DFT results

crystal & symmetry & system & functional & remark & result & measured \\
\hline
MgCl2 & - & two-dimensional (2D) nanosheet, under an in-plane biaxial strain of -0.5% & HSE12s & - & ionization energy 9.38 eV & - \\
TiNb11 & Cmmm & -1% [100] uniaxial strain & r²SCAN+SOC & - & density of states within about 0.4 eV of the Fermi level 1.411 states/eV per atom & - \\
In3Ga3Al4P6Bi4 & Cm & - & DFT (r2SCAN) & - & energy of formation -0.21 eV/atom & - \\
CS2 & P42/mnm & - & r²SCAN+D3(BJ) & doubtful & hole mass (harmonic mean over directions) 0.956 m_e & - \\
HfScIr2 & P42/mmc & +3.6% uniaxial strain along [100] & DFT-PBEsol & doubtful: the cells may differ in a second way, such as a distortion that only some of them made, so their differences needn't come from the stated change & density of states within about 0.4 eV of the Fermi level 0.557 states/eV per atom & - \\
FePt2Ga & I4/mmm & +1% [001] uniaxial strain & DFT-PBEsol & - & mean transverse strain -0.346 % & - \\
Cu4O3 & I41/amd & (110) plane strained biaxially by -0.8% & CHGNet 0.3.0 (machine-learned potential) & - & volume 12.3 Å³/atom & unstrained Cu4O3 (I41/amd): volume = 12.09 Å³/atom (diffraction) \\
Fe7Mn3PdNi3 & P4mm & - & DFT-PBEsol & doubtful & density 9.089 g/cm³; mean distance to the nearest neighbour 2.464 Å; lattice constant a 2.488 Å; lattice constant c 24.75 Å; mean distance from the Mn site to its 12 nearest neighbours 2.465 Å & - \\
VMo3S7Se & P3m1 & - & r²SCAN+D3(BJ) & - & density of states within about 0.4 eV of the Fermi level 0.104 states/eV per atom; spin polarisation near the Fermi level -45.62 %; shear modulus (Hill average) 38.02 GPa; Young's modulus (Hill average) 93.18 GPa; elastic constant C11 216.4 GPa; elastic constant C12 57.17 GPa & - \\
Cd2TaN3 & C2/m & +0.8% [100] uniaxial strain & mBJ & - & theoretical band gap 2.09 eV & - \\
C4H3N3 & Pc & - & SCAN+rVV10 & - & theoretical band gap 4.57 eV & - \\
CuAg4Zn4 & I4/mmm & - & HISS & - & density of states within about 0.2 eV of the Fermi level 0.213 states/eV per atom & - \\
Sr2In6Ga & P-3m1 & - & DFT (r2SCAN) & - & energy of formation -0.40 eV/atom & - \\
PdAgCuO4 & Imma & - & MACE-MPA-0 (machine-learned potential) & - & energy of formation -0.48 eV/atom & - \\
Ba2BiAsO6 & Fm-3m & - & MACE-MPA-0 (machine-learned potential) & - & energy of formation -2.07 eV/atom & - \\
BiRuO3 & Pm-3m & - & DFT-PBEsol & - & net moment 0.17 μB/atom & - \\